First-principles data

| compound | symmetry | system | expt. | theory | remark | result |
|---|---|---|---|---|---|---|
| trigonal Zn3Be3Se5Te | P3m1, No. 156 | - | - | PET-OMAD-S (machine-learned potential) | - | formation energy -0.64 eV/atom |
| orthorhombic ordered Cd0.5Mg0.5S | Pmn2_1, No. 31 | - | - | DFT (r2SCAN) | without LO-TO splitting | highest zone-center phonon frequency 351 cm-1 |
| tetragonal TaFe2Ni | P4/mmm, No. 123 | external pressure of 2.5 GPa | - | DFT (r2SCAN) | - | density of states within about 0.2 eV of the Fermi level 0.486 states/eV per atom; mean Fermi velocity 3.662 10⁵ m/s; spin polarisation near the Fermi level -91.04 %; largest spin moment on one atom 1.981 μB |
| MoPt2-type VPt2 | - | +2% biaxial strain in (001), no Poisson relaxation | - | LAK | - | density of states within about 0.2 eV of the Fermi level 0.690 states/eV per atom; mean Fermi velocity 4.675 10⁵ m/s |
| rhombohedral KLaO2 | R-3m, No. 166 | external pressure of 5 GPa | KLaO2 (R-3m) at ambient pressure: volume = 18.49 Å³/atom (diffraction) | AM05 | - | volume 17.2 Å³/atom |
| monoclinic Rb4H2O2BrCl | Pm, No. 6 | - | - | PBEsol+D3(BJ) | - | volume 23.1 Å³/atom |
| hexagonal LiBC | P-6m2, No. 187 | - | - | mBEEF | - | density of states within about 0.2 eV of the Fermi level 0.039 states/eV per atom |
| cubic NbOsP | F-43m, No. 216 | - | - | DFT (PBEsol) | - | formation energy -0.41 eV/atom |
| SrCa5Te6 | C2/m | - | - | HSE12+SOC | - | calculated smallest direct gap 3.097 eV; hole mass (harmonic mean over directions) 0.301 m_e |
| Y2SiMoO8 | I-4 | - | - | DFT (PBEsol) | doubtful | hole mass (harmonic mean over directions) 3.796 m_e |
| trigonal ordered TiS0.5Se1.5 | P-3m1, No. 164 | - | - | DFT-LDA | doubtful: it includes the strain energy of another functional's geometry | formation energy -1.21 eV/atom |
| cubic IrRhCdAl | F-43m, No. 216 | - | - | PET-OMat-S (machine-learned potential) | - | longitudinal speed of sound in a polycrystal 4.759 km/s; transverse speed of sound in a polycrystal 2.327 km/s; elastic Debye temperature 313.1 K |
| orthorhombic Sc2Se3 | Pnma, No. 62 | under biaxial strain of +3% in the (001) plane | - | DFT (PBEsol) | - | volume 21.0 Å³/atom |
| alpha-Ga2O3 | - | under biaxial strain of +2% in the (10-10) plane | unstrained Ga2O3 (C2/m): volume = 10.44 Å³/atom (273 K, diffraction) | DFT (PBEsol) | - | volume 10.0 Å³/atom |
| monoclinic PbBrI | P2_1/m, No. 11 | - | - | optPBE-vdW | - | volume 41.6 Å³/atom |
| foordite (SnNb2O6) | - | - | - | DFT (r2SCAN) | - | formation energy -2.59 eV/atom |
| cubic Ag3TaSe4 | P-43m, No. 215 | - | - | rMS-RPBEl | - | volume 30.6 Å³/atom |
| rhombohedral Mg2Cd3S4Te | R3m, No. 160 | - | - | HLE17 | - | mean electron effective mass 0.26 m_e |
| orthorhombic BaSrZn4In2Ga2 | Amm2, No. 38 | - | - | DFT (r2SCAN) | - | volume 23.0 Å³/atom |
| rhombohedral In2Al5As4Bi3 | R3m, No. 160 | keeping the In2Al5As4Sb3 lattice | - | HSE12 | - | calculated band gap 0.00 eV |
| monoclinic Na2HfZr3N6 | Cm, No. 8 | - | - | optB88-vdW | doubtful: it includes the strain energy of another functional's geometry | energy of mixing from NaHf2N3 and NaZr2N3 in the P-3m1 structure 1.033 meV/atom |
| cubic Ta3Ru | Fm-3m, No. 225 | - | - | DFT (r2SCAN) | - | volume 16.6 Å³/atom |
| monoclinic HgGa2S2Se2 | C2, No. 5 | external pressure of 1 GPa | - | DFT (r2SCAN) | - | static dielectric constant 11.7 |
| tetragonal MgSeO4 | I-4, No. 82 | under biaxial strain of +0.75% in the (001) plane | - | SevenNet-l3i5+D3(BJ) (machine-learned potential) | - | volume 18.4 Å³/atom |